Formula	Symmetry	Method	Remark	Formation energy [eV/atom]	expt.
GaB3N3As	P3m1	HSE	-	-0.15	-
Ta2PtPd	Cmmm	PET-MAD-S 1.6 (machine-learned potential)	-	-0.48	-
Zr3Ru6Sn2Ge	Immm, No. 71	LDA	-	-0.59	-
NbCoIrSi2	I-4m2, No. 119	RPA@PBEsol	doubtful: it includes the strain energy of another functional's geometry	-0.49	-
Al2Se2Te	I4_1md, No. 109	rSCAN	-	-0.89	-
SrLaAgSeTe2	Cmcm, No. 63	r2SCAN+SOC	-	-1.60	-
LaAgIn2	R3m, No. 160	WC	-	-0.34	-
Ti4TaPd3	P4/mmm	LDA	doubtful: it includes the strain energy of another functional's geometry	-0.40	-
LaTi2CoIr	Cmcm, No. 63	HSE	-	-0.42	-
ScRhCu4	F-43m, No. 216	GGA-PBEsol	-	-0.27	-
strontium plumbate (SrPbO3)	I4/mcm, No. 140	MACE-MPA-0 (machine-learned potential)	-	-1.86	SrPbO3 (Pnma): formation enthalpy -949.4 kJ/mol (powder, 298.15 K, isoperibol solution calorimetry in 6M HCl)
CdGaSbTe	R3m	r²SCAN	-	-0.36	-
Mg6Cu2AuBi3	Immm, No. 71	r²SCAN	-	-0.08	-
Hf4CO3	P4/mmm	HSE	doubtful: it includes the strain energy of another functional's geometry	-1.82	-
Sn3S5Se	R3, No. 146	rVV10	-	-0.46	-
AlPS2Se2	P1, No. 1	GGA-PBEsol	-	-0.47	-